DFT results

CrB4 [Immm] by MS-PBEl => formation energy -0.2 eV/atom
211 MAX phase V2AlC, (11-20) in-plane biaxial strain of -1.5%, no out-of-plane cell relaxation by r2SCAN => density of states within about 0.2 eV of the Fermi level 0.520 states/eV per atom, energy relative to the unstrained cell 7.964 meV/atom, mean in-plane stress, positive in tension -7.395 GPa
TiPtCoAl [F-43m] by PBEsol (remark: not the ground state) => calculated band gap 0.0 eV
InAl2GaBAs5 [Cm] by PET-MAD-S 1.6 (machine-learned potential) => bulk modulus 71 GPa
tetragonal BaAlIn3 [I4mm, tetragonal] by PBEsol => density of states within about 0.2 eV of the Fermi level 0.258 states/eV per atom, shear modulus (Hill average) 23.63 GPa, Young's modulus (Hill average) 60.32 GPa, elastic constant C11 63.20 GPa, elastic constant C12 35.19 GPa, elastic constant C13 31.31 GPa
trigonal KLiPtF6 [P312, trigonal] by r2SCAN => static dielectric constant 4
rhombohedral InCrO2 [R-3m, rhombohedral], (11-20) plane strained biaxially by +1.5% by HSE06 => net magnetic moment 0.8 μB/atom
InGaZnO4 [R3m], at 16 GPa by r2SCAN => volume 11 Å³/atom
orthorhombic Rb4SnPbAs4 [I222, orthorhombic] by PET-OMat-S (machine-learned potential) => shear modulus (Hill average) 5.97 GPa, Young's modulus (Hill average) 15.90 GPa, highest zone-centre vibration of the computed cell 201.5 cm⁻¹, energy of mixing from Rb2SnAs2 and Rb2PbAs2 in the Ibam structure -1.681 meV/atom, Poisson's ratio (Hill average) 0.332, longitudinal speed of sound in a polycrystal 2.405 km/s
cubic Sc2IrGa [Fm-3m, cubic] by PET-OMAD-S (machine-learned potential) => bulk modulus 125 GPa
Sr2PdAg [P4/mmm] by HISS => calculated band gap 0.0 eV
tetragonal Ag4Cu [I4/mmm, tetragonal] by PET-OMat-S (machine-learned potential) => volume 17 Å³/atom
YTa2Ru3 [P4/mmm] by OFR2 => calculated band gap 0.0 eV
ThOsH6 [R-3m], at 2 GPa by PBEsol+SOC (remark: without LO-TO splitting) => highest zone-center phonon frequency 2054 cm-1
orthorhombic AlB2N3 [Imm2, orthorhombic], (010) plane strained biaxially by -1% by r2SCAN => energy relative to the unstrained cell 3.447 meV/atom, mean in-plane stress, positive in tension -7.159 GPa
tetragonal Ge5Si [I-4m2, tetragonal] by GFN1-xTB (tight binding) => volume 24 Å³/atom
trigonal CaAl2SiGeO8 [P3, trigonal] by r2SCAN+D3(BJ)-ATM => mean electron effective mass 0.47 m_e
rhombohedral FrYSe2 [R-3m, rhombohedral], uniaxial ε_[11-20] = +1.6%, ε_⊥ = 0 by PBEsol => energy relative to the unstrained cell 1.687 meV/atom, uniaxial stress, positive in tension 1.041 GPa
orthorhombic KSrI3 [Cmcm, orthorhombic] by PET-OMat-S (machine-learned potential) => volume 46 Å³/atom
orthorhombic Na2Al2PoTe3 [Fmm2, orthorhombic] by PBEsol => mean electron effective mass 0.27 m_e
rhombohedral BSiSbN4 [R3, rhombohedral] by HSE06 => volume 14 Å³/atom
monoclinic RbCdClBr2 [P2_1/m, monoclinic] by AM05 => calculated smallest direct gap 3.065 eV
tetragonal PbCu2O2 [I4_1/amd, tetragonal] by DD-r2SCANH+SOC => calculated band gap 1.4 eV; vs lab value: PbCu2O2 (C2/c): band gap = 1.7 eV (powder, optical measurement)
orthorhombic Sr3SeTe2 [Immm, orthorhombic] by BLYP (remark: doubtful) => mean electron effective mass 0.39 m_e
trigonal CeZrPd2Sb2 [P-3m1, trigonal] by MACE-MPA-0 (machine-learned potential) (remark: not the ground state) => bulk modulus 92 GPa
Mn2NiPt9 [P-3m1] by v2-sregTM => density of states within about 0.4 eV of the Fermi level 0.907 states/eV per atom, spin polarisation near the Fermi level -3.67 %, largest spin moment on one atom 3.739 μB
monoclinic AlBrI2 [Cm, monoclinic] by RPA@r2SCAN => formation energy -1.1 eV/atom
rhombohedral Ag5Mg [R32, rhombohedral] by r2SCAN => density 8.954 g/cm³, mean distance to the nearest neighbour 2.899 Å, lattice constant a 5.038 Å, lattice constant c 14.27 Å, mean distance from the Mg site to its 12 nearest neighbours 2.911 Å
Sr3AuN [Pm-3m] by r2SCAN => volume 27 Å³/atom
Ta3NbCo4Ge4 [P-43m], +1% uniaxial strain along [110] by HSE12 => calculated smallest direct gap 2.119 eV, energy relative to the unstrained cell 1.432 meV/atom, uniaxial stress, positive in tension 3.083 GPa
tetragonal LaCo2In2B [P4/mmm, tetragonal] by LDA => density of states within about 0.2 eV of the Fermi level 0.686 states/eV per atom, spin polarisation near the Fermi level 12.17 %, largest spin moment on one atom 0.653 μB
Ti2Ni [I4/mmm], +1.2% biaxial strain in the (001) plane by PET-OMAD-S (machine-learned potential) => lowest optical phonon at the zone centre (negative if imaginary) 179.5 cm⁻¹